Simulation summary

Formula & Symmetry & Case & Functional & Remark & Result & experiment \\
\hline
orthorhombic TaPtAl2 & Pmc21 & (010) facet, slab thickness = 11.3 Å & r2SCAN & - & work function 4.1 eV & - \\
AlN & - & 2D sheet & PBEsol & - & electron affinity 2.4 eV & - \\
rhombohedral InGa2AlSe6 & R3 & neutral native Ga interstitial, supercell size: 30 atoms, reference: pure elements & PBE+D3 & doubtful: it includes the strain energy of another functional's geometry & formation energy -0.3 eV & - \\
orthorhombic CdIn & Cmmm & - & PBE & - & volume 25 Å³ per atom & - \\
rhombohedral Ge3Si3N8 & R3 & C atom occupying a N lattice site (next to 2 Ge and 1 Si), 1-in-16 replacement & PBEsol & - & lattice constant a 9.410 Å; lattice constant c 5.797 Å; mean distance from the doped site to its 3 nearest neighbours 1.863 Å; change in volume per atom 1.076 % & - \\
Fe3Ni2 & I4/mmm & (110) surface, 7.1 Å film & PBE & - & mean distance to the nearest neighbour 2.473 Å; distance between the film's outermost nuclei 5.316 Å; shortest distance between two atoms 2.460 Å & - \\
monoclinic Ta2O5 & C2/m & (001) facet, slab thickness = 13.8 Å & PBEsol & - & surface energy 1.0 J/m² & - \\
rhombohedral LiMg2 & R32 & (10-10) facet, slab thickness = 4.7 Å & PBE & - & mean distance to the nearest neighbour 2.947 Å; distance between the film's outermost nuclei 4.065 Å; shortest distance between two atoms 2.684 Å & - \\
trigonal MgZnSe2 & P3m1 & (11-20) facet, slab thickness = 6.2 Å & PBE & - & electron affinity 3.5 eV & - \\
monoclinic Al6PAs5 & Pm & - & WC & - & hole mass (harmonic mean over directions) 0.250 m_e & - \\
rutile-type SiO2 & - & (101) facet, slab thickness = 6.8 Å & rVV10 & - & electron affinity 2.9 eV & SiO2 (amorphous): electron affinity = 0.9 eV (300 K, approximate) \\
orthorhombic VGeO4 & Cmmm & (010) facet, slab thickness = 6.4 Å & PBE & - & electron affinity 5.2 eV & - \\
TaNbSe2S2I4 & - & 2D sheet & PBE & - & calculated band gap 1.4 eV & - \\
B3AlP4 & P-4m2 & neutral P-on-B antisite (site 2 of 2), 32-atom cell & PBEsol & - & calculated gap between filled and empty levels 0.000 eV & - \\
GaSb & - & (110) facet, slab thickness = 13.0 Å & PBEsol & - & ionization energy 4.5 eV & ionisation energy = 4.91 eV ((110) face) \\
orthorhombic Pb3SSe2 & Immm & (010) facet, slab thickness = 12.1 Å & PBE0@PBE & - & calculated band gap 2.4 eV & - \\